Calculated properties

Within PET-OMAD-S (machine-learned potential), Mg$_{2}$Cd$_{5}$STe$_{6}$ (Cm) ([010] axis strained uniaxially by +2%) is found to have a strain energy of 1.431 meV atom⁻¹ and an axial stress under uniaxial loading (tensile positive) of 0.712 GPa.
In4NAs3 (P3m1) (on the lattice of In4NP3) was studied in GGA-PBEsol, where its calculated band gap equals 0.0 eV.
C$_{10}$H$_{10}$O$_{2}$S$_{2}$ (C2/c) ((010)-plane biaxial strain: +1.5%, cell clamped out of plane) was studied in rVV10, where its strain energy equals 0.574 meV atom⁻¹ and its average in-plane normal stress (+ tensile, − compressive) equals 0.557 GPa.
Y$_{2}$AuCu (Pmc2$_{1}$) was studied in HSE, where its formation enthalpy equals -0.6 eV atom⁻¹.
Within LDA, C$_{7}$H$_{3}$F$_{2}$As (P2$_{1}$/m) (at 2 GPa) is found to have an effective mass of electrons of 2.10 m_0.
Sc$_{3}$Ir$_{2}$Ag$_{3}$ (P$\bar{6}$2m) was studied in GGA-PBEsol, where its lowest zone-centre optic mode frequency (negative when imaginary) equals 72.95 cm⁻¹.
Within PBE0, Mg$_{5}$BeNiS$_{8}$ (Immm) is found to have a calculated band gap of 1.8 eV.
ordered Si$_{0.5}$Sn$_{0.5}$ (P6$_{3}$mc) was studied in GLLB-SC, where its calculated minimum direct band gap equals 0.821 eV.
As measured, FeF2 (amorphous) has a saturation moment per atom of 1.3 μB (film, approximate; saturated at high field, below 21 K, magnetization). FeF$_{2}$ (iron(II) fluoride) (I4/mmm) was studied in LDA, where its magnetic moment per atom equals 0.0 Bohr magnetons per atom.
Within HISS, Pt$_{2}$CoAl$_{4}$ (P4/mmm) is found to have a lowest zone-centre optic mode frequency (negative when imaginary) of 110.9 cm⁻¹.
Within SevenNet-l3i5 (machine-learned potential), Bi2STeH2 (P-3m1) is found to have an atomic volume of 19 A^3/atom.
Within r²SCAN, Ba2PdAg3Ga4 (P-4m2) is found to have a formation enthalpy of -0.4 eV atom⁻¹.
Pb$_{7}$SiC$_{4}$ (P3m1) was studied in GGA-PBEsol, where its atomic volume equals 24 A^3/atom.
ordered Hg$_{0.5}$Mg$_{0.5}$Se$_{0.25}$Te$_{0.75}$ (P3m1) was studied in TASK, where its calculated minimum direct band gap equals 0.635 eV.
Nb4W2CoNi (R-3m) (-1% biaxial strain in the (0001) plane) was studied in LDA, where its calculated band gap equals 0.0 eV.
Within HSE, cubic perovskite CaNbO$_{3}$ (Pm$\bar{3}$m) is found to have a lowest zone-centre optic mode frequency (negative when imaginary) of -82.43 cm⁻¹.
Zn$_{4}$NiMnGa$_{2}$ (P4/mmm) was studied in GGA-PBEsol (remark: not the ground state), where its formation enthalpy equals 0.1 eV atom⁻¹.
RuIn$_{3}$ (P4$_{2}$/mnm) was studied in WC, where its calculated minimum direct band gap equals 0.580 eV.
Within r²SCAN, RbFeF$_{6}$ (R$\bar{3}$m) is found to have a directional harmonic mean hole mass ⟨1/m$_{h}$*⟩⁻¹ of 4.104 m_0, a Hill shear modulus of 7.71 GPa, a Young's modulus (Voigt–Reuss–Hill average) of 20.63 GPa, a second-order elastic constant C$_{11}$ of 42.64 GPa, a second-order elastic constant C$_{12}$ of 16.49 GPa and a second-order elastic constant C$_{13}$ of 6.47 GPa.
Within HSE, ZnGa$_{2}$AsPO$_{7}$ (R3) is found to have a formation enthalpy of -1.6 eV atom⁻¹.
Within EAM (force field), Ti5Mo6Cu (Immm) (remark: without LO-TO splitting) is found to have a highest-frequency Γ mode without LO–TO splitting of 295 cm⁻¹.
BaCaRuInO$_{6}$ (F$\bar{4}$3m) was studied in PBEsol+DMFT (remark: not the ground state), where its maximum PM-phase persistent d-shell moment equals 2.361 μB and its maximum equal-time d-shell moment equals 2.675 μB.
When C20H28Br2O4 (P21/c) is measured, the volume is 9.72 Å³/atom (100 K, diffraction). C$_{20}$H$_{28}$Br$_{2}$O$_{4}$ (P2$_{1}$/c) was studied in rVV10, where its atomic volume equals 9 A^3/atom.
As measured, Fe2B (tetragonal CuAl2-type, I4/mcm) at ambient pressure has an ordered moment of 1.9 μB (for Fe). As measured, Fe2B (tetragonal, I4/mcm) at ambient pressure has a magnetic anisotropy constant of -0.43 MJ/m³ (293 K). Fe$_{2}$B (diiron boride) (I4/mcm) (at 1.5 GPa) was studied in GGA-PBEsol, where its near-Fermi-level density of states (DOS, window half-width ≈ 0.2 eV) equals 0.844 states/eV per atom, its spin polarization near E$_{F}$ equals -9.78 %, its largest local magnetic moment (spin contribution) equals 1.654 μB, its MCA energy (positive for easy-axis anisotropy) equals 0.045 meV atom⁻¹, its K$_{u}$ equals 0.840 MJ/m³ and its M$_{orb}$ for the most magnetic atomic species equals 0.038 μB.
Within PET-OMAD-S+D3(BJ) (machine-learned potential), C12H12N2S2 (P-1) (at 3 GPa) is found to have an atomic volume of 8 A^3/atom.
Ag$_{3}$Cu$_{5}$ (Cm) was studied in HSE, where its formation enthalpy equals 0.1 eV atom⁻¹.
La$_{2}$Ir$_{3}$CuAl$_{4}$ (P$\bar{4}$m2) was studied in HSE, where its formation enthalpy equals -0.8 eV atom⁻¹.
Ca$_{2}$MnO$_{3}$ (Immm) ([010] axis strained uniaxially by +2.4%) was studied in r²SCAN, where its largest local magnetic moment (spin contribution) equals 4.497 μB, its strain energy equals 3.936 meV atom⁻¹ and its axial stress under uniaxial loading (tensile positive) equals 4.152 GPa.
Within r²SCAN, Mo5Al2C2N (R-3m) (at 5 GPa) is found to have a near-Fermi-level density of states (DOS, window half-width ≈ 0.2 eV) of 0.826 states/eV per atom.
Al$_{2}$GeSe (I$\bar{4}$2d) (at 4 GPa) was studied in AM05, where its calculated band gap equals 1.1 eV.
Sc$_{3}$CoRh$_{2}$Pt$_{6}$ (C2/m) ((001)-plane biaxial strain: -2.4%) was studied in PET-OMat-S (machine-learned potential), where its strain energy equals 23.00 meV atom⁻¹ and its average in-plane normal stress (+ tensile, − compressive) equals -10.54 GPa.
ZnCdHg$_{4}$Se$_{2}$Te$_{4}$ (C2) was studied in GGA-PBEsol (remark: doubtful: it relaxed to a cell whose proportions differ from the given one's by over 8%), where its formation enthalpy equals -0.2 eV atom⁻¹.